First-principles data

DFT-PBEsol gives wolframite-type MgWO4 (space group P2/c) a unit-cell edge length a of 4.689 Å, a unit-cell edge length b of 5.682 Å, a lattice constant c of 4.933 Å, a density ρ of 6.877 g/cm3, a mean nearest-neighbour distance of 1.882 Å and a β angle of the conventional unit cell of 90.59 deg. Experiment gives it a = 4.689, b = 5.675, c = 4.928 Å (wolframite, powder x-ray diffraction, on the paper's own axes) and a density of 6.89 g/cm³.
DFT-PBEsol gives Zr5ScFe4Cu2 (space group I4/mmm, No. 139) a formation energy from the elements of -0.20 eV atom⁻¹.
DFT-PBEsol predicts that CuMnBiSe3 (space group P21/m) (remark: not the ground state) has a magnetization M of 0.81 μB/atom.
AM05 predicts that MnNi3 (space group P63/mmc) has an electronic DOS in a window of about ±0.4 eV centered on the Fermi energy of 1.372 states/eV per atom, a spin polarization around the Fermi energy of 2.77 % and a largest local spin magnetic moment μ_spin of 3.139 μ_B. When MnNi3 (Pm-3m) is measured, the ordered moment is 3.2 μB (for Mn, ordered alloy).
MACE-MPA-0 (machine-learned potential) gives YCuP (space group I41md, No. 109) an elastic modulus C44 of 63.87 GPa, a ν (Hill average) of 0.251, a v_L (polycrystal) of 5.792 km s⁻¹, a polycrystalline shear wave velocity of 3.338 km s⁻¹ and a θ_D^el of 422.9 K.
WC predicts that the (110) NbIrCuAl surface (space group F-43m, No. 216) (8.7 Å film) has a work function Φ of 4.53 eV.
r2SCAN+SOC predicts that Nb5S4 (space group I4/m, No. 87) (remark: doubtful: it includes the strain energy of another functional's geometry) has a formation energy from the elements of -1.04 eV atom⁻¹.
DFT-HSE06 predicts that neutral antisite Ga on the Al sublattice (next to 3 N and 1 P) in Ga5Al3N4P4 (space group R3m, No. 160) (48-atom cell) has a calculated HOMO-LUMO energy gap ΔE_HL of 0.000 eV.
DFT-PBEsol predicts that a Ni dopant on an Al site (5-fold site) in La2CuGa4Al3 (space group C222, No. 21) (1 in 9) has an electronic DOS in a window of about ±0.4 eV centered on the Fermi energy of 0.306 states/eV per atom.
MACE-MPA-0 (machine-learned potential) predicts that neutral antisite In on the Ti sublattice in Ti2In2N (space group R-3m, No. 166) (35-atom cell, from the pure elements) has an energy of formation of 3.52 eV.
DFT-PBEsol gives In3Se2 (space group Fdd2, No. 43) a unit-cell edge length a of 12.13 Å, a unit-cell edge length b of 13.18 Å and a lattice constant c of 6.264 Å.
DD-r2SCANH predicts that Sn substituting for Cu in CuC2N3 (space group Cmcm) (1 in 6) (remark: doubtful) has a calculated maximum bandgap in the neighbourhood of the Fermi energy of 1.482 eV, a total spin magnetic moment of the cell of 0.500 μ_B and a largest local spin magnetic moment μ_spin of 0.070 μ_B.